Al7PAs5Sb (space group R3m) was studied in DFT (LDA), where its direction-averaged hole mass m_h (harmonic mean) equals 0.302 mₑ.

Measurements on ZrGeO4 (I41/a) find a highest zone-centre phonon of 802 cm⁻¹ (powder, Raman spectroscopy). orthorhombic ZrGeO₄ (zirconium germanate) (space group Cmmm, #65) was studied in DFT-PBE (remark: without LO-TO splitting), where its maximum zone-center phonon frequency (no LO-TO splitting) equals 757 cm^-1.

Within MEAM (force field), rocksalt titanium nitride (space group Fm3̄m, #225) (+3% uniaxial strain parallel to [001]) is found to have a strain energy per atom of 14.78 meV/atom and a stress along the uniaxial loading direction (positive for tension) of 15.90 GPa.

orthorhombic Pb₃F₅I (space group Cmc2₁, #36) (at 1.5 GPa) was studied in DFT (LDA), where its volume equals 18.1 Å³ per atom.

Measurements on ZnS (F-43m) find a formation enthalpy of -206 kJ/mol (298 K, thermochemical tables). ZnS (space group P63/mmc) was studied in PET-OMat-S (machine-learned potential), where its E_f equals -0.48 eV atom⁻¹.

tetragonal Ge₂Si (space group I4̄m2, #119) was studied in GFN1-xTB (tight binding), where its frequency of the lowest Γ-point optical mode (negative values denote imaginary frequencies) equals 69.32 cm^-1.

Within DFT-PBEsol, monoclinic nickel diphosphide (+1.6% equibiaxial strain in (100), other strain components zero) (remark: doubtful: the k-points may have missed a band edge, or a crossing of bands) is found to have a direction-averaged hole mass m_h (harmonic mean) of 0.330 mₑ.

tetragonal Ba₃SnHf₂O₉ (space group P4/mmm, #123) was studied in DFT-PBEsol, where its volume equals 14.3 Å³ per atom.

tetragonal CsScF₄ (space group I4̄m2, #119) was studied in SCAN, where its direction-averaged hole mass m_h (harmonic mean) equals 5.234 mₑ.

Within DFT-PBEsol, TaNb5N6 (space group C2/m) (-1% biaxial strain in the (001) plane) (remark: doubtful) is found to have a strain energy per atom of 4.899 meV/atom.

monoclinic Na₃SbFe₂O₆ (space group C2/m, #12) was studied in PBE+U, where its theoretical gap between occupied and unoccupied bands at the sampled k-points (may overestimate the band gap, reported as 0 below 0.1 eV) equals 1.70 eV.

Within HSE06@PBE, monoclinic Sn₄AsF₄Cl (space group Cm, #8) (biaxially strained by +2% in the (010) plane) is found to have a theoretical E_gap of 1.04 eV.

Within PET-MAD-S 1.6 (machine-learned potential), trigonal InSc₃Al₂N₆ (space group P3m1, #156) is found to have a volume of 13.2 Å³ per atom.

monoclinic MoSn₂Se₆ (space group C2/m, #12) was studied in r2SCAN+rVV10 (remark: doubtful: it includes the strain energy of another functional's geometry), where its E_f equals -0.40 eV atom⁻¹.

Within DFT-PBEsol, LuScSi2O7 (space group C2) is found to have an E_f of -3.33 eV atom⁻¹.

Within DFT-PBE, orthorhombic Sn₂GeSiO₈ (space group Cmm2, #35) is found to have an electron band mass of 0.22 mₑ.